Calculated properties

* Li₂PbSn [P4/mmm]: DFT (PBE) (remark: doubtful: the k-mesh, or the interpolation on it, may be too coarse) D(E) averaged from about 0.2 eV below to about 0.2 eV above E_F 0.402 states/eV per atom, average Fermi velocity 9.949 10⁵ m/s
* Fe₂Ni [P-3m1], -1.2% biaxial strain parallel to (0001): DFT (PBE) (remark: doubtful) total energy per atom referenced to zero strain 4.574 meV per atom
* Ge₃Si₃N₈ [P-6], under an applied pressure of 10 GPa: DFT (PBE) cell parameter a 7.786 Å, c-axis length 2.986 Å, volumetric mass density 4.388 g/cc, mean nearest-neighbour distance 1.758 Å
* CdHgZnSe₃ [Cm]: Stillinger-Weber (force field) lowest zone-center optical phonon frequency (negative if imaginary) 68.01 cm^-1
* Co₂Pd [P-3m1], uniaxial strain ∥ [0001]: +0.75%: DFT (PBE) D(E) averaged from about 0.2 eV below to about 0.2 eV above E_F 0.898 states/eV per atom, average Fermi velocity 3.639 10⁵ m/s, spin polarisation in the vicinity of the Fermi level -61.93 %, highest spin magnetic moment among all atomic sites 1.804 μB, total energy per atom referenced to zero strain 0.572 meV per atom, uniaxial stress σ (positive in tension) 2.146 GPa
* RbNaSe [Cmcm]: DFT (PBE) cell volume per atom 35.4 Å³ per atom
* Al2NP [P-3m1]: r2SCAN meta-GGA (remark: doubtful: it includes the strain energy of another functional's geometry) formation enthalpy -0.33 eV/atom
* zirconium titanate [Cmmm]: HSE06 hybrid DFT computed direct gap E_g,dir 3.718 eV; vs experiment: ZrTiO4 (alloy, Pbcn): band gap 3.65 eV (diffuse reflectance at room temperature)
* WZrS₂Te₂ [Pm]: r²SCAN+rVV10 (remark: doubtful: it includes the strain energy of another functional's geometry) formation enthalpy -0.85 eV/atom
* IrPt₂NiSi₄ [Pm]: DFT (PBEsol) formation enthalpy -0.72 eV/atom
* Ga₃AlO₆ [Cm], -1% biaxial strain parallel to (001): DFT (PBEsol) cell parameter a 12.03 Å, b 2.976 Å, c-axis length 5.809 Å, volumetric mass density 5.463 g/cc, mean nearest-neighbour distance 1.851 Å, shortest bond length from Ga to its first coordination sphere 1.830 Å
* SnSi7 [Pm], -1% biaxial strain in the (001) plane: PET-MAD-S 1.6 (machine-learned potential) total energy per atom referenced to zero strain 1.838 meV per atom, mean in-plane stress (negative in compression) -1.371 GPa
* strontium thioindate [Cccm], [010]–[100] shear strain: +4.5%: PET-OMat-S (machine-learned potential) total energy per atom referenced to zero strain 2.667 meV per atom, shear stress 0.701 GPa
* Hf₂GeSiO₈ [I-4]: DFT (PBEsol) (remark: doubtful) m_h* (harmonic average over directions) 1.453 m_e
* Na₂TiO₃ [C2/c], uniaxial strain ∥ [001]: -0.5%: r²SCAN0 computed direct gap E_g,dir 6.185 eV
* Sr₂TiBiO₆ [P4/mmm]: r2SCAN meta-GGA D(E) averaged from about 0.2 eV below to about 0.2 eV above E_F 0.087 states/eV per atom
* AlBN2 [R3m], -2% biaxial strain in the (0001) plane: r2SCAN meta-GGA (remark: doubtful) m_h* (harmonic average over directions) 0.723 m_e
* TiSiGe [C2/m], -1.2% biaxial strain parallel to (001): DFT (PBEsol) D(E) averaged from about 0.4 eV below to about 0.4 eV above E_F 0.320 states/eV per atom, total energy per atom referenced to zero strain 3.961 meV per atom, mean in-plane stress (negative in compression) -3.088 GPa
* Cs₂Zn₃N₂Se [P6/mmm], under an applied pressure of 1.5 GPa: HSE06@PBE computed direct gap E_g,dir 1.149 eV
* SnSiGe₂ [I-42d], -3% biaxial strain parallel to (001): DFT (PBEsol) cell parameter a 5.656 Å, c-axis length 11.87 Å, volumetric mass density 5.110 g/cc, mean nearest-neighbour distance 2.441 Å, shortest bond length from Si to its first coordination sphere 2.388 Å, maximum distance from Si to its first-shell neighbors 2.388 Å
* 1T-hafnium(IV) selenide, -3% biaxial strain parallel to (0001): PBE+D3(BJ) lowest zone-center optical phonon frequency (negative if imaginary) 106.3 cm^-1
* PtFe₃ [P4/mmm]: MACE-MPA-0 (machine-learned potential) lowest zone-center optical phonon frequency (negative if imaginary) 122.9 cm^-1
* LuPdIn [P-62m], -2% biaxial strain parallel to (0001): r2SCAN meta-GGA cell volume per atom 20.5 Å³ per atom
* vacancy-ordered double perovskite rubidium hexabromostannate(IV), -0.75% biaxial strain parallel to (001): DFT (PBEsol) (remark: doubtful) m_h* (harmonic average over directions) 1.024 m_e